First-principles data

## γ-GaSe (R3m)
HSE06 hybrid DFT results
calculated smallest direct band-gap energy Eg,dir: 1.83 eV
calculated Eg^SOC: 1.80 eV
observed: band gap = 2.1 eV (Photoluminescence)

## NbLi2PN4 (Pc)
HSE06 hybrid DFT results
calculated smallest direct band-gap energy Eg,dir: 3.72 eV

## InZnSbTe (R3m)
HSE06 hybrid DFT results
calculated smallest direct band-gap energy Eg,dir: 1.02 eV

## Be2Si3CN4 (P-4m2)
HSE06 hybrid DFT results
calculated smallest direct band-gap energy Eg,dir: 3.39 eV
crystal density: 3.28 g/cc
decomposition energy (negative if stable): 35 meV atom⁻¹

## InYNHS2 (R-3m)
HSEsol results
calculated smallest direct band-gap energy Eg,dir: 3.57 eV
calculated Eg^SOC: 3.05 eV
crystal density: 4.35 g/cc
decomposition energy (negative if stable): 71 meV atom⁻¹

## Th2Ba2LiONF8 (I-4m2)
HSE06 hybrid DFT results
calculated smallest direct band-gap energy Eg,dir: 5.08 eV

## Cd2Sr3As2Se2 (Pnnm)
HSE06 hybrid DFT results
calculated smallest direct band-gap energy Eg,dir: 1.79 eV
calculated Eg^SOC: 1.70 eV

## ZnBeAsI (Cc)
HSE06 hybrid DFT results
calculated smallest direct band-gap energy Eg,dir: 2.81 eV
calculated Eg^SOC: 2.59 eV

## Cu3YSe3 (Pnma)
HSE06+D3 results
calculated smallest direct band-gap energy Eg,dir: 2.06 eV
calculated Eg^SOC: 1.92 eV
crystal density: 6.59 g/cc
decomposition energy (negative if stable): 68 meV atom⁻¹
observed: Cu3YSe3 (trigonal, Cu2Gd2/3Se2 type): density = 6.14 g/cm³ (X-ray); Cu3YSe3 (trigonal, P-3): band gap = 0.88 eV (thermal gap from conductivity)

## Ti3O3(AsO4)2 (C2/c)
HSE06 hybrid DFT results
calculated smallest direct band-gap energy Eg,dir: 4.89 eV
calculated Eg^SOC: 4.88 eV
crystal density: 2.78 g/cc
decomposition energy (negative if stable): 28 meV atom⁻¹

## Y2TeO6 (P321)
HSE06 hybrid DFT results
calculated smallest direct band-gap energy Eg,dir: 5.32 eV

## Ag5BiF8 (I-4m2)
HSE06 hybrid DFT results
calculated smallest direct band-gap energy Eg,dir: 3.53 eV

## (CH4)12(CSe2) (C2)
HSE06 hybrid DFT results
calculated smallest direct band-gap energy Eg,dir: 4.15 eV

## LiIn2AsTeSe (P-4m2)
HSE06 hybrid DFT results
calculated smallest direct band-gap energy Eg,dir: 1.09 eV
calculated Eg^SOC: 0.83 eV

## W4MgLu7O24 (P1)
r2SCAN+U results
calculated smallest direct band-gap energy Eg,dir: 0.70 eV

## Mo3SrS4 (P-1)
r2SCAN+rVV10 results
calculated smallest direct band-gap energy Eg,dir: 1.45 eV

## GeAs2Te4 (R-3m)
HSE06 hybrid DFT results
calculated smallest direct band-gap energy Eg,dir: 0.72 eV

## ZnMnO3 (R-3)
HSE06 hybrid DFT results
calculated smallest direct band-gap energy Eg,dir: 3.42 eV

## BiCa2At (P6_3/mmc)
HSE06 hybrid DFT results
calculated smallest direct band-gap energy Eg,dir: 1.24 eV

## Re2Se3S (P-1)
HSE06 hybrid DFT results
calculated smallest direct band-gap energy Eg,dir: 1.89 eV
calculated Eg^SOC: 1.73 eV
crystal density: 7.67 g/cc
decomposition energy (negative if stable): -11 meV atom⁻¹

## TaS2Br2 (C2/m)
HSE06 hybrid DFT results
calculated smallest direct band-gap energy Eg,dir: 2.44 eV

## LuLiCs2Cl6 (Fm-3m)
HSE06 hybrid DFT results
calculated smallest direct band-gap energy Eg,dir: 6.76 eV

## Al2Ca2Ge2Te (P3m1)
HSE06 hybrid DFT results
calculated smallest direct band-gap energy Eg,dir: 0.57 eV
calculated Eg^SOC: 0.22 eV

## (H3O)LiSO4 (Pna21)
HSE06 hybrid DFT results
calculated smallest direct band-gap energy Eg,dir: 7.69 eV